Calculated properties

Formula & Space group & System & Method & Remark & Result & lab value \\
\hline
CuAlHf$_2$O$_6$ & R3, rhombohedral & external pressure of 8 GPa & PET-OMat-S (machine-learned potential) & without LO-TO splitting & highest phonon wavenumber at q = 0 (without LO–TO splitting) 733 cm-1 & - \\
Ga$_2$Al$_4$P$_3$As$_3$ & P$\bar{4}$m2, tetragonal & - & SOGGA & - & harmonic average of the effective mass of holes over crystal directions 0.256 m_e & - \\
GdRbO$_2$ & R$\bar{3}$m, rhombohedral & - & PBEsol & - & ρ$_{calc}$ 5.718 g/cm³; mean nearest-neighbour distance 2.384 Å; lattice parameter along the a axis 3.552 Å; unit-cell edge length c 21.90 Å; mean bond length between the Rb site and its 2 nearest neighbours 2.541 Å & a = 3.548, c = 19.58 Å (diffraction) \\
HfTiNbN$_3$ & I4mm, tetragonal & - & HSE06 & - & lowest zone-center optical phonon frequency (negative if imaginary) 132.9 cm-1 & - \\